DFT results

compound & symmetry & measured & functional & isotropic shear modulus [GPa] & isotropic Young's modulus [GPa] & isotropic Poisson's ratio & elastic constant C11 [GPa] & elastic constant C12 [GPa] & elastic constant C13 [GPa] \\
\hline
Ce7Ni3 & P63mc & - & revPBE & 17.4 & 45.7 & 0.309 & 62.1 & 29.1 & 26.3 \\
CuAs2O4 & P42/mbc & - & B3LYP & 12.0 & 28.7 & 0.195 & 11.0 & 5.5 & 5.9 \\
orthorhombic perovskite MgNaF3 & - & shear modulus = 46.7 GPa (perovskite, 298 K, Voigt-Reuss-Hill average) & GGA-PBEsol & 43.0 & 108 & 0.251 & 136 & 41.3 & 50.2 \\
hcp Zn & - & shear modulus = 43 GPa (293 K), Young's modulus = 105 GPa (hcp), Poisson's ratio = 0.25 (polycrystal, 295 K), C11 = 163.68 GPa (hcp, single crystal, 295 K, adiabatic), C12 = 36.4 GPa (single crystal, 300 K), C13 = 50 GPa (hcp (Mg type), single crystal) & HSE & 46.6 & 113 & 0.217 & 190 & 37.0 & 42.8 \\
pyrite-type PtSb2 & Pa-3 & C11 = 260 GPa (pyrite, single crystal, 298 K, ultrasonic pulse-echo), C12 = 68 GPa (pyrite, single crystal, 298 K, ultrasonic pulse-echo) & B3LYP & 61.5 & 152 & 0.238 & 212 & 39.0 & 39.0 \\
half-Heusler CoTiSb & - & Young's modulus = 196 GPa (half-Heusler, polycrystal, PEM) & optB88-vdW & 73.2 & 187 & 0.280 & 257 & 84.3 & 84.3 \\
rhombohedral Bi2Te3 & R-3m & shear modulus = 18 GPa (polycrystal, 300 K, resonant ultrasound), Young's modulus = 32 GPa, C11 = 68.5 GPa (280 K, ultrasound), C12 = 21.8 GPa (280 K, ultrasound), C13 = 27.04 GPa (single crystal, 300 K, sound velocity) & GGA-PBE & 10.5 & 25.2 & 0.203 & 54.2 & 13.7 & 6.9 \\
α-SnSe & Pnma & shear modulus = 16 GPa (α), Young's modulus = 39 GPa (α), Poisson's ratio = 0.22 (α) & rVV10 & 15.6 & 39.8 & 0.273 & 54.9 & 12.2 & 15.5 \\